Calculated properties

Q: What does DFT (r2SCAN) give for Y2Pt2Sn (P4/mbm)?
A: The volume is 21.9 Å3/atom.

Q: What does r²SCAN+U give for ScVO3 (Pnma)?
A: The ρ is 4.62 g/cm^3 and the energy relative to the most stable decomposition products is 31 meV atom⁻¹.

Q: What does DFT (r2SCAN) give for β-Ag2HgI4?
A: The formation energy is -0.34 eV/atom.

Q: What does the Bethe-Salpeter equation (on r²SCAN's bands, from HSE06's gap) give for Cs3OCl (R-3) (gap: HSE06)?
A: The optical gap (first bright exciton, based on the HSE06 fundamental gap) is 2.09 eV.

Task: estimate the DFT (r2SCAN) result for BaFe2S3 (Amm2).
Answer: ρ 4.25 g/cm^3 and cohesion energy 4.61 eV/atom

Task: estimate the HSEsol result for K2PdCl4 (P4/mmm).
Answer: formation energy -1.56 eV/atom
When it is measured, the formation enthalpy is -1110 kJ/mol (298.15 K, National Bureau of Standards selected thermochemical value).

Q: What does DFT (r2SCAN) give for CaBeF4 (I41/a)?
A: The total magnetic moment per atom is 0.00 μB per atom.

Q: What does DFT (PBE) give for HoVRu5Ge2 (P4/mmm)?
A: The formation energy is -0.33 eV/atom.

Task: estimate the DFT (r2SCAN) result for CoAsTe (Pbca).
Answer: computed energy band gap 0.06 eV

Q: What does r²SCAN+rVV10 give for K2NaInP2 (Ibam)?
A: The formation energy is -0.58 eV/atom.

Task: estimate the r²SCAN0 result for BeCl2 (I-43m).
Answer: computed energy band gap 9.23 eV

Task: estimate the DFT (PBE) result for Zr4Nb5Ga (P4mm).
Answer: ρ 7.53 g/cm^3, energy relative to the most stable decomposition products 56 meV atom⁻¹, cohesion energy 6.32 eV/atom and DOS at EF 1.29 per eV per atom

Task: estimate the DFT (PBE) result for LuHgSe2Cl (C2/m).
Answer: volume 31.4 Å3/atom

Q: What does the RPA on the volume (on PBEsol's orbitals) give for ilmenite-type LiAsO3 (R-3)?
A: The RPA atomic volume is 9.53 Å3/atom.
When it is measured, the volume is 9.48 Å³/atom (diffraction).

Task: estimate the r²SCAN+rVV10 result for KRuCl6 (F-43m).
Answer: ρ 2.64 g/cm^3 and cohesion energy 3.06 eV/atom

Q: What does r²SCAN+U give for PbCoCl4 (I-42d)?
A: The computed Eg^dir is 3.43 eV.

Q: What does r²SCAN+rVV10 give for Rh2GeTe2 (P63/mmc)?
A: The total magnetic moment per atom is 0.00 μB per atom.

Q: What does DFT (PBE) give for elpasolite Rb2KScF6 (Fm-3m)?
A: The computed energy band gap is 6.38 eV.

Q: What does hybrid DFT (HSE06) give for HoLuS3 (R32) (remark: 4f levels left out)?
A: The computed Eg^dir is 3.67 eV.

Task: estimate the DFT (PBE) result for AuPO3 (R32).
Answer: computed energy band gap 2.85 eV

Q: What does DFT (r2SCAN) give for LiBO2 (P212121)?
A: The formation energy is -2.56 eV/atom.
In experiments on LiBO2 (P21/c), the formation enthalpy is -1019.2 kJ/mol, or -2.6409 eV/atom (298.15 K).

Task: estimate the DFT (PBE) result for Li2NiBN (Cmcm).
Answer: formation energy -0.46 eV/atom

Task: estimate the r²SCAN+rVV10 result for RbSrBr3 (Pnma).
Answer: total magnetic moment per atom 0.00 μB per atom

Q: What does DFT (r2SCAN) give for CaAuAs (I41md)?
A: The bulk modulus is 69 GPa.

Task: estimate the DFT (r2SCAN) result for Hg2SO4 (P2/c).
Answer: computed Eg^dir 3.22 eV

Task: estimate the r²SCAN+U result for Sr6Mn5Re6O32 (R-3) (remark: the magnetic order is undecided).
Answer: total magnetic moment per atom 0.10 μB per atom

Task: estimate the DFT (r2SCAN) result for Cs3LiGe4 (Cmcm).
Answer: volume 37.9 Å3/atom

Task: estimate the DFT (r2SCAN) result for Ni2PtZn5 (I4/mmm).
Answer: ρ 10.38 g/cm^3, energy relative to the most stable decomposition products 13 meV atom⁻¹, cohesion energy 3.13 eV/atom and DOS at EF 0.32 per eV per atom

Task: estimate the r²SCAN+U result for ZnFeOF3 (Cc).
Answer: volume 11.3 Å3/atom

Q: What does a learned potential, on a structure that the potential relaxed and DFT didn't give for RhSi (P4/mmm)?
A: The equilibrium volume V0 from ML force field relaxation only (no DFT relaxation) is 12.70 Å3/atom, the formation energy from a machine-learning potential on its own relaxed structure without DFT relaxation is -0.544 eV/atom and the energy relative to competing phases from a machine-learning potential, on a geometry optimized with the potential but not with DFT is 288 meV atom⁻¹.
Experiment gives RhSi (P213) a formation enthalpy of -122.17 kJ/mol. Experiment gives RhSi (P21/c) a volume of 13.04 Å³/atom (diffraction).

Q: What does DFT (r2SCAN) give for LiPt2O4 (C2/c)?
A: The volume is 12.3 Å3/atom.

Task: estimate the DFT (PBE) result for AgInI4 (C2).
Answer: volume 65.3 Å3/atom